Relaxed structures from a DFT study of W on As's site in As2Se3 (P21/c)

They can include metastable forms and reference structures, such as a clean host or a free molecule. Learned potentials proposed many of the starting structures, and made any amorphous part.

A periodic cell (As23Se36W, charge -2, atomic moments summing to 0.9 μB), relaxed in r2SCAN+rVV10 with forces of up to 0.12 eV/Å left:
60
Lattice="0 9.9959 0 0.1042 0 12.0943 12.9675 0 0.0064" pbc="T T T"
As 7.98 6.791 0.095
As 3.705 6.667 0.175
As 12.414 6.668 0.212
Se 1.765 1.898 1.145
Se 0.103 8.765 1.139
Se 4.328 8.739 1.217
Se 8.665 8.842 1.163
Se 6.323 2.002 1.445
Se 10.579 2.136 1.453
Se 2.178 5.833 1.834
Se 6.542 5.858 1.926
Se 10.818 5.983 1.952
As 10.299 8.187 2.829
As 5.925 7.971 2.879
As 1.642 8.053 2.866
As 0.511 2.606 3.133
As 4.932 2.935 3.25
As 9.233 3.165 3.257
Se 0.395 0.495 4.151
Se 8.708 0.998 4.242
Se 4.5 0.789 4.293
Se 0.282 6.936 4.572
Se 4.547 6.969 4.614
Se 2.183 3.613 4.677
Se 9.012 7.423 4.748
Se 6.475 3.812 4.897
Se 10.727 3.931 4.946
As 2.721 1.597 5.811
As 7.211 1.759 5.943
As 11.343 1.899 6.236
As 1.76 8.062 6.169
As 5.961 8.144 6.247
As 10.759 8.53 6.177
Se 2.4 5.997 7.211
Se 10.882 6.402 7.265
Se 6.583 6.115 7.378
Se 4.13 2.869 7.478
Se 8.556 3.191 7.627
Se 12.794 3.016 7.672
Se 0.343 8.961 7.926
Se 4.412 8.981 7.932
Se 9.888 9.762 8.239
W 10.705 2.072 8.798
As 3.874 6.846 8.943
As 12.544 6.878 8.948
As 8.105 7.059 8.923
As 2.767 1.858 9.203
As 6.982 2.185 9.268
Se 10.66 4.221 10.145
Se 2.102 3.946 10.184
Se 6.441 4.222 10.38
Se 12.389 1.161 10.564
Se 2.426 7.88 10.625
Se 8.855 1.388 10.687
Se 11.178 7.904 10.673
Se 6.692 8.013 10.65
Se 4.436 1.146 10.849
As 0.374 3.068 11.698
As 4.897 3.18 12.022
As 9.294 3.437 11.978

A periodic cell (As23Se36W, charge -2, atomic moments summing to 2.3 μB), relaxed in r2SCAN+rVV10 with forces of up to 0.12 eV/Å left:
60
Lattice="0 9.9959 0 0.1042 0 12.0943 12.9675 0 0.0064" pbc="T T T"
As 12.442 6.645 0.189
As 3.74 6.672 0.19
As 8.101 6.799 0.192
Se 1.793 1.883 1.129
Se 0.114 8.756 1.107
Se 4.365 8.769 1.199
Se 8.791 8.876 1.169
Se 6.274 2.044 1.467
Se 10.563 2.07 1.452
Se 2.216 5.858 1.846
Se 6.61 5.958 1.948
Se 10.883 5.952 1.953
As 1.646 8.114 2.866
As 5.99 8.094 2.861
As 10.38 8.148 2.863
As 0.499 2.586 3.091
As 4.886 2.99 3.276
As 9.246 3.126 3.26
Se 0.352 0.477 4.115
Se 4.379 0.841 4.235
Se 8.655 0.982 4.231
Se 0.292 6.968 4.564
Se 4.663 7.081 4.641
Se 2.101 3.651 4.682
Se 8.998 7.335 4.696
Se 6.452 3.816 4.942
Se 10.78 3.801 4.947
As 2.638 1.632 5.806
As 7.202 1.758 5.969
As 1.715 8.128 6.185
As 10.629 8.464 6.227
As 11.365 1.777 6.29
As 6.03 8.316 6.252
Se 2.431 6.061 7.185
Se 10.912 6.292 7.24
Se 6.814 6.301 7.316
Se 4.059 2.885 7.468
Se 8.561 3.154 7.636
Se 12.774 2.986 7.685
Se 0.274 8.961 7.952
Se 4.466 9.039 7.961
Se 9.434 9.647 8.013
W 10.665 1.992 8.806
As 12.531 6.841 8.932
As 3.92 6.878 8.913
As 8.299 7.016 9.038
As 2.707 1.872 9.203
As 6.933 2.17 9.255
Se 2.059 3.949 10.197
Se 10.683 4.169 10.185
Se 6.39 4.214 10.353
Se 12.377 1.128 10.585
Se 2.473 7.865 10.612
Se 8.792 1.369 10.689
Se 11.178 7.883 10.66
Se 6.791 7.979 10.687
Se 4.416 1.155 10.834
As 0.349 3.055 11.723
As 4.854 3.188 12.008
As 9.304 3.401 11.981

A periodic cell (As23Se36W, atomic moments summing to 0.9 μB), relaxed in r2SCAN+rVV10:
60
Lattice="0 9.9959 0 0.1042 0 12.0943 12.9675 0 0.0064" pbc="T T T"
As 3.979 6.75 0.168
As 8.274 6.841 0.172
As 12.681 6.562 0.258
Se 0.36 8.716 1.111
Se 4.573 8.841 1.177
Se 9.016 8.89 1.175
Se 1.684 2.043 1.31
Se 6.13 2.152 1.496
Se 10.392 2.164 1.499
Se 2.52 5.923 1.927
Se 6.77 6.005 1.904
Se 11.07 5.931 1.974
As 6.187 8.134 2.85
As 1.873 8.052 2.877
As 10.598 8.137 2.852
As 0.361 2.982 3.13
As 8.991 3.175 3.219
As 4.753 3.115 3.3
Se 12.832 0.824 4.049
Se 8.34 1.002 4.089
Se 4.219 0.943 4.209
Se 0.458 6.989 4.568
Se 4.845 7.117 4.626
Se 9.185 7.269 4.647
Se 1.942 3.763 4.828
Se 10.586 3.727 4.931
Se 6.305 3.9 5.013
As 11.16 1.534 5.736
As 2.575 1.696 5.852
As 7.006 1.784 5.932
As 1.874 8.14 6.217
As 10.79 8.285 6.221
As 6.168 8.407 6.227
Se 2.628 6.074 7.189
Se 11.1 6.146 7.255
Se 7.147 6.471 7.282
Se 3.942 2.843 7.547
Se 12.238 2.509 7.628
Se 8.481 2.992 7.636
Se 0.391 8.885 7.983
Se 4.606 9.079 7.95
Se 9.434 9.561 7.979
As 12.764 6.718 8.92
As 4.117 6.913 8.903
As 8.582 7.288 9.028
W 10.539 1.563 9.193
As 2.57 1.803 9.257
As 6.872 2.079 9.256
Se 1.76 3.884 10.15
Se 10.578 3.942 10.131
Se 6.303 4.171 10.261
Se 2.636 7.857 10.604
Se 11.39 7.667 10.681
Se 7.004 8.115 10.669
Se 12.167 0.88 10.788
Se 4.218 1.189 10.932
Se 8.561 1.359 10.903
As 0.213 3.054 11.794
As 4.772 3.284 11.969
As 9.156 3.488 12.018

A periodic cell (As23Se36W, charge +2, atomic moments summing to 0.8 μB), relaxed in r2SCAN+rVV10 with forces of up to 0.11 eV/Å left:
60
Lattice="0 9.9959 0 0.1042 0 12.0943 12.9675 0 0.0064" pbc="T T T"
As 9.045 3.062 0.023
As 3.76 6.798 0.153
As 8.115 6.751 0.157
As 12.484 6.827 0.168
Se 4.44 8.824 1.225
Se 8.753 8.793 1.193
Se 0.102 8.897 1.178
Se 6.333 2.038 1.417
Se 1.902 2.055 1.388
Se 10.569 2.027 1.532
Se 6.574 5.899 1.861
Se 10.955 5.947 1.874
Se 2.221 5.979 1.863
As 5.99 7.996 2.886
As 10.35 8.048 2.872
As 1.644 8.092 2.874
As 0.58 3.054 3.183
As 4.971 3.137 3.16
As 9.078 3.131 3.199
Se 8.465 0.91 4.015
Se 12.961 0.924 4.16
Se 4.609 0.97 4.303
Se 0.261 7.027 4.583
Se 4.587 6.965 4.594
Se 8.964 6.995 4.595
Se 2.263 3.803 4.789
Se 6.512 3.833 4.894
Se 10.682 3.784 4.867
As 6.873 1.567 5.673
As 11.224 1.617 5.708
As 2.83 1.783 5.911
As 6.019 8.136 6.198
As 1.67 8.22 6.202
As 10.39 8.159 6.212
Se 2.313 6.162 7.248
Se 6.694 6.122 7.29
Se 11.034 6.125 7.287
Se 12.473 2.598 7.6
Se 4.186 2.948 7.559
Se 8.817 2.851 7.669
Se 4.531 9.033 7.905
Se 8.807 9.036 7.882
Se 0.173 9.077 7.925
As 3.869 6.943 8.924
As 8.249 6.948 8.946
As 12.598 6.97 8.949
As 7.132 1.9 9.145
As 2.788 1.885 9.27
W 10.812 2.507 9.371
Se 2.139 4.019 10.194
Se 6.641 4.004 10.198
Se 10.614 4.49 10.539
Se 9.06 1.127 10.611
Se 2.488 8.021 10.626
Se 6.828 7.968 10.648
Se 11.166 7.995 10.641
Se 12.47 1.369 10.844
Se 4.397 1.153 10.917
As 0.612 3.269 11.9
As 5.026 3.254 11.879

A periodic cell (As23Se36W, charge +1, atomic moments summing to 1.5 μB), relaxed in r2SCAN+rVV10:
60
Lattice="0 9.9959 0 0.1042 0 12.0943 12.9675 0 0.0064" pbc="T T T"
As 3.77 6.811 0.104
As 8.126 6.858 0.129
As 12.463 6.898 0.064
Se 4.444 8.833 1.184
Se 0.115 8.924 1.17
Se 8.749 8.892 1.212
Se 2.018 2.05 1.393
Se 10.584 2.149 1.438
Se 6.245 2.104 1.556
Se 10.901 5.996 1.687
Se 6.613 5.938 1.829
Se 2.238 5.983 1.81
As 10.33 8.049 2.835
As 1.682 8.101 2.82
As 5.998 8.022 2.86
As 0.523 2.966 3.147
As 4.857 3.046 3.339
As 9.411 3.224 3.282
Se 4.205 0.869 4.174
Se 12.498 0.993 4.16
Se 9.022 0.744 4.456
Se 11.164 4.387 4.546
Se 0.306 7.06 4.539
Se 4.627 6.94 4.569
Se 8.922 6.999 4.554
Se 1.999 3.761 4.868
Se 6.552 3.6 4.963
W 10.789 2.291 5.533
As 2.684 1.701 5.876
As 7.212 1.505 5.955
As 6.055 8.135 6.161
As 1.691 8.242 6.162
As 10.345 8.185 6.175
Se 8.912 2.692 7.21
Se 2.349 6.192 7.217
Se 6.689 6.112 7.271
Se 10.971 6.134 7.271
Se 12.425 2.684 7.356
Se 4.121 2.936 7.445
Se 0.14 9.084 7.833
Se 4.534 9.086 7.843
Se 8.823 9.048 7.884
As 3.906 7.004 8.886
As 8.243 6.957 8.928
As 12.563 6.987 8.889
As 2.806 1.989 9.228
As 11.175 1.949 9.342
As 6.797 2.031 9.482
Se 2.242 4.092 10.221
Se 10.711 4.135 10.262
Se 6.427 4.247 10.338
Se 6.82 8.038 10.601
Se 2.517 8.07 10.588
Se 11.154 8.08 10.557
Se 4.628 1.261 10.799
Se 12.947 1.253 10.852
Se 8.463 1.29 11.022
As 0.668 3.279 11.911
As 9.207 3.384 12.024
As 4.941 3.337 12.093

A periodic cell (As23Se36W, atomic moments summing to 0.8 μB), relaxed in r2SCAN+rVV10 with forces of up to 0.11 eV/Å left:
60
Lattice="0 9.9959 0 0.1042 0 12.0943 12.9675 0 0.0064" pbc="T T T"
As 4.524 3.053 0.049
As 3.72 6.738 0.129
As 12.413 6.816 0.088
As 8.101 6.765 0.163
Se 2.423 2.164 1.214
Se 4.357 8.799 1.16
Se 8.774 8.839 1.156
Se 0.095 8.856 1.175
Se 10.675 2.175 1.31
Se 6.111 1.986 1.583
Se 10.927 5.95 1.802
Se 2.194 5.928 1.859
Se 6.566 5.939 1.876
As 5.931 8.055 2.839
As 10.363 8.086 2.819
As 1.615 8.036 2.866
As 9.137 2.966 2.964
As 4.84 2.977 3.41
As 12.988 2.836 3.673
Se 4.224 0.808 4.237
Se 12.628 0.624 4.344
Se 9.182 0.884 4.263
Se 10.194 4.378 4.615
Se 0.222 6.942 4.563
Se 4.585 6.975 4.57
Se 8.816 7.323 4.564
Se 1.951 3.644 4.943
Se 6.63 3.615 4.96
W 11.032 2.281 5.467
As 7.339 1.545 5.904
As 2.7 1.646 5.945
As 1.619 8.183 6.155
As 5.989 8.191 6.177
As 10.312 8.263 6.252
Se 9.117 2.466 7.238
Se 2.322 6.14 7.198
Se 6.573 6.131 7.249
Se 10.914 6.134 7.205
Se 12.559 2.774 7.311
Se 4.24 2.897 7.4
Se 0.127 9.019 7.89
Se 4.44 9.071 7.865
Se 8.751 8.994 7.972
As 8.168 6.836 8.923
As 12.506 6.907 8.883
As 3.861 6.959 8.885
As 2.923 1.957 9.179
As 11.375 1.942 9.346
As 6.924 2.08 9.364
Se 2.437 4.108 10.135
Se 10.796 4.124 10.184
Se 6.679 4.223 10.207
Se 6.793 7.926 10.634
Se 2.446 7.973 10.602
Se 11.108 7.992 10.571
Se 4.765 1.144 10.66
Se 8.579 1.226 10.932
Se 0.19 1.309 10.867
As 9.175 3.362 11.836
As 0.925 3.351 11.925

A periodic cell (As23Se36W, atomic moments summing to 0.8 μB), relaxed in r2SCAN+rVV10 with forces of up to 0.13 eV/Å left:
60
Lattice="0 9.9959 0 0.1042 0 12.0943 12.9675 0 0.0064" pbc="T T T"
As 3.757 6.772 0.12
As 12.387 6.773 0.085
As 8.074 6.853 0.143
Se 0.119 8.802 1.139
Se 2.403 2.193 1.22
Se 4.34 8.856 1.152
Se 8.773 8.901 1.181
Se 10.537 2.05 1.416
Se 6.083 2.119 1.578
Se 2.253 5.891 1.843
Se 10.852 5.926 1.768
Se 6.55 6.015 1.862
As 1.647 7.996 2.83
As 5.933 8.134 2.829
As 10.328 8.053 2.831
As 0.178 2.61 3.16
As 9.158 2.946 3.174
As 4.887 3.11 3.424
Se 12.812 0.479 4.118
Se 4.119 0.963 4.211
Se 0.248 6.942 4.544
Se 8.813 7.193 4.548
Se 10.582 4.304 4.638
Se 4.595 7.056 4.564
Se 9.609 1.113 4.77
Se 1.39 3.524 5.043
Se 6.706 3.673 4.957
W 11.826 2.398 5.384
As 2.656 1.605 5.987
As 7.515 1.726 6.103
As 1.646 8.184 6.135
As 10.316 8.21 6.195
As 5.965 8.301 6.173
Se 2.333 6.145 7.175
Se 10.93 6.135 7.238
Se 6.576 6.237 7.215
Se 4.119 2.964 7.35
Se 12.687 2.907 7.623
Se 8.765 3.054 7.643
Se 0.142 9.033 7.856
Se 8.834 9.045 7.926
Se 4.391 9.102 7.873
As 8.132 6.925 8.925
As 12.521 6.933 8.882
As 3.872 6.965 8.878
As 2.84 1.998 9.195
As 7.017 2.288 9.275
As 11.288 1.92 9.38
Se 2.356 4.154 10.154
Se 10.755 4.093 10.3
Se 6.587 4.354 10.307
Se 2.438 7.956 10.592
Se 6.778 8.047 10.618
Se 11.126 8.005 10.574
Se 4.596 1.207 10.685
Se 0.123 1.27 10.909
Se 8.444 1.272 10.98
As 0.879 3.324 11.927
As 9.141 3.334 11.957
As 4.625 3.166 12.06

A periodic cell (As23Se36W, charge -1), relaxed in r2SCAN+rVV10 with forces of up to 0.13 eV/Å left:
60
Lattice="0 9.9959 0 0.1042 0 12.0943 12.9675 0 0.0064" pbc="T T T"
As 9.202 3.353 0.007
As 3.776 6.753 0.144
As 12.415 6.887 0.104
As 8.069 6.794 0.165
Se 4.445 8.794 1.21
Se 0.115 8.916 1.187
Se 8.67 8.838 1.266
Se 1.984 2.005 1.425
Se 6.198 2.042 1.478
Se 10.639 2.149 1.524
Se 10.894 5.979 1.73
Se 2.222 5.959 1.847
Se 6.561 5.877 1.868
As 1.695 8.104 2.824
As 5.972 7.963 2.906
As 10.244 8.01 2.897
As 0.498 2.876 3.192
As 4.845 2.944 3.291
As 9.613 3.357 3.493
Se 12.373 0.899 4.139
Se 4.231 0.788 4.202
Se 11.399 4.402 4.649
Se 4.584 6.896 4.61
Se 8.871 6.883 4.591
Se 0.314 7.092 4.555
Se 9.056 0.543 4.711
Se 6.557 3.52 4.871
Se 2.02 3.652 4.892
W 10.789 2.266 5.539
As 2.734 1.635 5.938
As 7.185 1.458 5.987
As 6.041 8.076 6.202
As 10.234 8.148 6.204
As 1.673 8.239 6.212
Se 8.86 2.805 7.074
Se 2.287 6.154 7.237
Se 6.659 6.032 7.298
Se 12.449 2.756 7.36
Se 10.827 6.079 7.361
Se 4.165 2.845 7.508
Se 13.023 9.03 7.848
Se 4.542 8.986 7.907
Se 8.711 8.983 7.919
As 3.877 6.895 8.909
As 12.453 6.933 8.912
As 8.205 6.874 8.978
As 2.699 1.943 9.251
As 11.176 1.96 9.303
As 7.042 1.966 9.421
Se 2.135 4.066 10.234
Se 6.432 4.077 10.284
Se 10.766 4.141 10.304
Se 2.5 7.971 10.611
Se 6.772 7.981 10.646
Se 11.093 8.057 10.6
Se 12.924 1.186 10.831
Se 4.292 1.167 10.912
Se 8.614 1.267 11.064
As 0.583 3.2 11.945
As 4.838 3.222 12.012

A periodic cell (As23Se36W, charge -1, atomic moments summing to 1.4 μB), relaxed in r2SCAN+rVV10 with forces of up to 0.13 eV/Å left:
60
Lattice="0 9.9959 0 0.1042 0 12.0943 12.9675 0 0.0064" pbc="T T T"
As 4.713 3.219 0.011
As 3.757 6.764 0.141
As 12.402 6.892 0.078
As 8.074 6.8 0.162
Se 4.439 8.797 1.213
Se 0.075 8.914 1.187
Se 8.667 8.846 1.257
Se 1.989 1.971 1.431
Se 6.206 2.016 1.537
Se 10.601 2.118 1.522
Se 10.883 5.977 1.7
Se 2.196 5.974 1.839
Se 6.566 5.878 1.864
As 1.664 8.117 2.822
As 5.971 7.962 2.901
As 10.24 8 2.886
As 0.512 2.884 3.175
As 4.879 2.923 3.355
As 9.613 3.368 3.41
Se 12.577 0.889 4.222
Se 4.198 0.786 4.256
Se 9.063 0.51 4.61
Se 11.41 4.384 4.599
Se 4.58 6.889 4.603
Se 8.869 6.865 4.582
Se 0.302 7.095 4.558
Se 6.605 3.491 4.935
Se 2.036 3.7 4.874
W 10.753 2.235 5.432
As 7.278 1.421 5.995
As 2.686 1.679 5.955
As 6.034 8.067 6.194
As 10.249 8.114 6.194
As 1.653 8.262 6.211
Se 9.011 2.695 7.138
Se 2.276 6.178 7.234
Se 12.46 2.759 7.342
Se 6.646 6.025 7.3
Se 10.847 6.046 7.339
Se 4.132 2.905 7.51
Se 13.004 9.052 7.849
Se 4.538 8.997 7.893
Se 8.734 8.956 7.919
As 3.865 6.915 8.907
As 12.445 6.944 8.897
As 8.199 6.855 8.973
As 2.708 1.977 9.262
As 11.22 1.958 9.254
As 6.926 2.047 9.449
Se 2.161 4.091 10.266
Se 10.754 4.109 10.281
Se 6.365 4.137 10.384
Se 2.491 7.994 10.61
Se 6.775 7.979 10.635
Se 11.076 8.065 10.583
Se 12.95 1.196 10.836
Se 4.3 1.187 10.928
Se 8.525 1.275 11.057
As 0.613 3.198 11.956
As 9.281 3.326 12.072

A periodic cell (As23Se36W, charge -2, atomic moments summing to 0.8 μB), relaxed in r2SCAN+rVV10 with forces of up to 0.19 eV/Å left:
60
Lattice="0 9.9959 0 0.1042 0 12.0943 12.9675 0 0.0064" pbc="T T T"
As 3.829 6.713 0.225
As 8.187 6.764 0.207
As 12.454 6.774 0.228
Se 0.261 8.835 1.18
Se 4.506 8.782 1.216
Se 8.723 8.873 1.198
Se 6.202 2.023 1.434
Se 10.545 2.221 1.399
Se 1.891 2.14 1.459
Se 2.282 5.913 1.944
Se 6.687 5.902 1.949
Se 10.937 6.076 2.017
As 10.433 8.295 2.84
As 6.062 8.021 2.91
As 9.066 3.31 3.021
As 1.701 8.043 2.951
As 4.777 3.028 3.158
As 0.438 3.104 3.173
Se 4.184 0.891 4.12
Se 12.52 0.89 4.073
Se 8.787 1.091 4.137
Se 4.652 6.985 4.619
Se 0.208 7.14 4.671
Se 2.001 3.784 4.846
Se 9.202 7.615 4.761
Se 6.355 3.764 4.857
Se 10.439 3.883 4.895
W 10.892 1.504 5.709
As 2.654 1.703 5.848
As 7.082 1.687 5.81
As 6.09 8.191 6.221
As 1.704 8.272 6.286
As 10.479 9.138 6.324
Se 6.798 6.145 7.235
Se 2.404 6.154 7.226
Se 12.523 2.494 7.307
Se 11.079 6.246 7.29
Se 8.593 2.795 7.392
Se 4.109 2.853 7.454
Se 4.567 9.003 7.947
Se 8.66 9.208 7.997
Se 0.4 9.014 8.141
As 12.57 6.777 8.948
As 3.96 6.873 8.924
As 8.397 6.973 8.876
As 7.08 1.837 9.187
As 11.303 1.766 9.249
As 2.699 1.924 9.218
Se 10.716 4.003 10.013
Se 6.465 4.021 10.103
Se 2.163 4.086 10.14
Se 6.861 7.846 10.653
Se 2.561 7.89 10.661
Se 11.189 7.928 10.689
Se 4.291 1.15 10.884
Se 12.97 1.193 10.944
Se 8.547 1.181 10.956
As 9.238 3.322 11.832
As 4.962 3.234 11.861
As 0.629 3.3 11.883

A periodic cell (As23Se36W, charge -3), relaxed in r2SCAN+rVV10 with forces of up to 0.20 eV/Å left:
60
Lattice="0 9.9959 0 0.1042 0 12.0943 12.9675 0 0.0064" pbc="T T T"
As 12.415 6.713 0.131
As 3.807 6.786 0.129
Se 8.642 8.797 1.096
Se 0.175 8.744 1.188
Se 4.418 8.821 1.213
Se 10.524 2.035 1.427
Se 2.06 2.058 1.53
Se 6.198 2.08 1.458
Se 2.291 5.842 1.82
Se 10.841 5.912 1.81
Se 6.485 5.837 1.907
As 10.27 8.082 2.734
As 1.697 7.932 2.88
As 5.999 7.971 2.868
As 0.553 3.06 3.15
As 9.146 3.163 3.086
As 4.843 3.143 3.189
Se 4.343 0.966 4.225
Se 12.698 0.733 4.283
Se 8.752 1.032 4.294
Se 0.28 6.934 4.585
Se 4.587 7.062 4.632
Se 8.997 7.334 4.613
Se 10.746 3.622 4.816
Se 2.026 3.785 4.848
Se 6.492 3.917 4.792
W 10.951 1.314 5.69
As 2.761 1.72 5.897
As 7.072 1.904 5.954
As 10.772 8.516 5.984
As 1.691 8.182 6.192
As 6.001 8.328 6.194
Se 2.409 6.117 7.247
Se 10.958 6.04 7.309
Se 6.746 6.306 7.289
Se 12.306 2.379 7.401
Se 4.163 2.988 7.455
Se 8.407 3.172 7.538
Se 9.603 9.894 7.466
Se 0.222 8.906 7.941
Se 4.423 9.115 7.861
As 12.512 6.689 8.876
As 3.938 6.947 8.904
As 8.263 7.122 8.914
As 2.738 2.063 9.207
As 6.964 2.112 9.223
As 11.361 1.654 9.527
Se 10.842 3.923 10.209
Se 2.226 4.196 10.176
Se 6.436 4.225 10.271
Se 11.183 7.9 10.6
Se 2.488 7.953 10.604
Se 6.722 8.063 10.553
Se 4.308 1.233 10.869
Se 8.432 1.219 10.899
Se 0.252 1.142 10.997
As 4.903 3.292 11.948
As 9.268 3.253 11.923
As 0.783 3.234 12.001
As 8.037 6.776 12.082

A periodic cell (As23Se36W, charge -3), relaxed in r2SCAN+rVV10 with forces of up to 0.10 eV/Å left:
60
Lattice="0 9.9959 0 0.1042 0 12.0943 12.9675 0 0.0064" pbc="T T T"
As 12.235 6.762 0.11
As 3.695 6.785 0.18
As 8.126 6.838 0.25
Se 12.877 8.852 1.22
Se 10.644 1.993 1.319
Se 4.358 8.817 1.27
Se 8.579 8.959 1.284
Se 2.112 2.02 1.409
Se 6.34 2.071 1.491
Se 10.681 5.902 1.622
Se 6.537 5.905 1.905
Se 2.133 5.972 1.86
As 1.516 8.131 2.818
As 5.941 8.005 2.926
As 10.119 8.294 3.025
As 0.622 2.892 3.14
As 5.09 2.979 3.406
As 9.605 3.103 3.394
Se 12.844 0.827 4.124
Se 4.393 0.855 4.293
Se 11.267 4.348 4.529
Se 9.302 0.312 4.617
Se 8.777 6.941 4.593
Se 0.197 7.084 4.591
Se 4.545 6.993 4.655
Se 2.153 3.754 4.831
Se 6.712 3.611 5.111
W 10.926 2.099 5.303
As 2.746 1.723 5.916
As 10.172 8.127 6.215
As 6.028 8.164 6.24
As 1.539 8.302 6.215
As 7.146 1.777 6.641
Se 9.397 2.537 7.109
Se 12.688 2.681 7.228
Se 2.22 6.238 7.253
Se 10.728 5.972 7.381
Se 6.56 6.099 7.355
Se 4.103 2.968 7.549
Se 12.852 9.026 7.842
Se 4.471 9.072 7.92
Se 8.699 8.973 7.97
As 12.32 6.883 8.899
As 3.803 6.976 8.929
As 8.143 6.883 9.032
As 11.434 1.91 9.144
As 6.678 1.847 9.278
As 2.645 1.985 9.273
Se 6.323 4.044 10.154
Se 11.005 4.035 10.239
Se 2.132 4.11 10.257
Se 2.409 7.997 10.649
Se 10.982 8.029 10.588
Se 8.576 1.268 10.729
Se 6.725 7.976 10.702
Se 0.161 1.137 10.796
Se 4.204 1.192 10.986
As 9.389 3.252 11.902
As 0.618 3.15 11.968
As 4.921 3.236 12.044

A periodic cell (As23Se36W, atomic moments summing to 0.9 μB), relaxed in r2SCAN+rVV10 with forces of up to 0.11 eV/Å left:
60
Lattice="0 9.9959 0 0.1042 0 12.0943 12.9675 0 0.0064" pbc="T T T"
As 4.812 3.267 0.01
As 9.146 3.336 0.014
As 3.739 6.774 0.133
As 12.398 6.894 0.085
As 8.079 6.8 0.167
Se 4.437 8.796 1.204
Se 0.06 8.921 1.189
Se 8.668 8.835 1.271
Se 2.031 1.989 1.389
Se 6.241 2.042 1.547
Se 10.565 2.108 1.539
Se 10.882 5.955 1.703
Se 2.189 5.979 1.837
Se 6.558 5.869 1.861
As 1.655 8.119 2.817
As 5.963 7.954 2.896
As 10.245 7.974 2.889
As 0.512 2.864 3.179
As 4.865 2.967 3.346
As 9.608 3.369 3.46
Se 4.198 0.805 4.204
Se 12.481 0.908 4.211
Se 9.047 0.517 4.641
Se 11.451 4.348 4.608
Se 8.868 6.842 4.578
Se 4.567 6.895 4.601
Se 0.297 7.095 4.555
Se 6.578 3.486 4.941
Se 2.026 3.692 4.865
W 10.726 2.235 5.502
As 2.695 1.658 5.918
As 7.225 1.393 5.985
As 6.034 8.064 6.184
As 10.242 8.097 6.191
As 1.642 8.266 6.204
Se 8.882 2.68 7.203
Se 2.274 6.193 7.235
Se 6.64 6.033 7.298
Se 10.851 6.05 7.345
Se 12.418 2.763 7.374
Se 4.146 2.911 7.458
Se 12.981 9.035 7.841
Se 4.531 9.021 7.878
Se 8.73 8.961 7.911
As 3.855 6.949 8.907
As 12.451 6.937 8.915
As 8.204 6.865 8.966
As 2.793 1.975 9.23
As 11.204 1.926 9.296
As 6.848 1.987 9.522
Se 2.229 4.068 10.245
Se 10.718 4.084 10.311
Se 6.426 4.193 10.37
Se 2.485 8.03 10.614
Se 6.775 7.972 10.636
Se 11.067 8.057 10.589
Se 4.59 1.211 10.803
Se 12.972 1.199 10.824
Se 8.488 1.254 11.073
As 0.646 3.207 11.925

A periodic cell (As23Se36W, atomic moments summing to 2.1 μB), relaxed in r2SCAN+rVV10:
60
Lattice="0 9.9959 0 0.1042 0 12.0943 12.9675 0 0.0064" pbc="T T T"
As 4.77 3.25 0.021
As 12.396 6.851 0.104
As 3.717 6.771 0.151
As 8.057 6.8 0.166
Se 4.388 8.804 1.222
Se 0.043 8.883 1.206
Se 8.675 8.851 1.23
Se 2.022 1.978 1.446
Se 10.634 2.101 1.441
Se 6.248 2.04 1.557
Se 10.841 5.954 1.729
Se 2.176 5.95 1.852
Se 6.549 5.896 1.875
As 5.934 7.987 2.896
As 10.252 8.018 2.863
As 1.619 8.077 2.852
As 0.546 2.923 3.163
As 9.454 3.179 3.277
As 4.925 2.97 3.376
Se 4.232 0.821 4.243
Se 12.611 0.907 4.195
Se 9.079 0.672 4.446
Se 11.131 4.377 4.59
Se 4.557 6.906 4.601
Se 0.252 7.034 4.577
Se 8.844 6.966 4.581
Se 2.039 3.709 4.887
Se 6.632 3.536 4.997
W 10.85 2.224 5.493
As 2.71 1.676 5.945
As 7.281 1.436 5.981
As 5.984 8.101 6.195
As 10.269 8.135 6.207
As 1.631 8.225 6.2
Se 9.062 2.529 7.216
Se 2.275 6.163 7.247
Se 6.588 6.063 7.305
Se 10.904 6.079 7.305
Se 12.487 2.644 7.351
Se 4.145 2.908 7.507
Se 4.48 9.025 7.893
Se 8.749 8.957 7.935
Se 13.029 9.036 7.877
As 3.838 6.942 8.926
As 12.488 6.933 8.925
As 8.149 6.863 8.971
As 11.244 1.908 9.337
As 2.781 1.959 9.28
As 6.902 2.081 9.415
Se 2.212 4.079 10.262
Se 10.783 4.091 10.259
Se 6.409 4.181 10.37
Se 2.453 8.012 10.63
Se 6.755 7.985 10.642
Se 11.083 8.027 10.597
Se 4.427 1.206 10.924
Se 12.995 1.189 10.875
Se 8.513 1.269 11.002
As 0.675 3.213 11.956
As 9.263 3.323 12.014

A periodic cell (As23Se36W, charge +1, atomic moments summing to 1.5 μB), relaxed in r2SCAN+rVV10 with forces of up to 0.10 eV/Å left:
60
Lattice="0 9.9959 0 0.1042 0 12.0943 12.9675 0 0.0064" pbc="T T T"
As 4.842 3.289 0.03
As 3.711 6.774 0.139
As 12.404 6.858 0.097
As 8.073 6.807 0.164
Se 4.399 8.796 1.212
Se 0.038 8.884 1.21
Se 8.684 8.841 1.255
Se 2.044 1.996 1.406
Se 10.59 2.101 1.465
Se 6.26 2.057 1.577
Se 10.853 5.932 1.718
Se 2.171 5.96 1.844
Se 6.552 5.878 1.858
As 1.625 8.083 2.85
As 5.941 7.966 2.888
As 10.266 7.979 2.869
As 0.547 2.903 3.166
As 9.459 3.213 3.32
As 4.88 2.993 3.368
Se 4.217 0.822 4.207
Se 12.532 0.937 4.197
Se 9.06 0.68 4.491
Se 11.246 4.317 4.57
Se 4.56 6.898 4.597
Se 8.872 6.907 4.584
Se 0.255 7.042 4.574
Se 2.019 3.711 4.886
Se 6.578 3.54 4.987
W 10.813 2.231 5.564
As 2.7 1.657 5.91
As 7.245 1.443 5.979
As 5.998 8.089 6.183
As 10.287 8.11 6.2
As 1.635 8.223 6.2
Se 8.94 2.647 7.228
Se 2.281 6.166 7.248
Se 6.615 6.069 7.304
Se 10.913 6.069 7.314
Se 12.449 2.612 7.386
Se 4.138 2.907 7.466
Se 4.491 9.04 7.875
Se 8.768 8.977 7.911
Se 13.025 9.029 7.873
As 12.497 6.931 8.93
As 3.842 6.965 8.921
As 8.181 6.893 8.96
As 2.822 1.951 9.245
As 11.191 1.894 9.376
As 6.809 1.99 9.506
Se 2.247 4.05 10.241
Se 10.729 4.084 10.289
Se 6.436 4.201 10.369
Se 2.46 8.038 10.626
Se 6.769 7.988 10.636
Se 11.088 8.03 10.594
Se 4.643 1.218 10.814
Se 12.97 1.198 10.873
Se 8.474 1.247 11.047
As 0.682 3.225 11.934
As 9.218 3.338 12.052
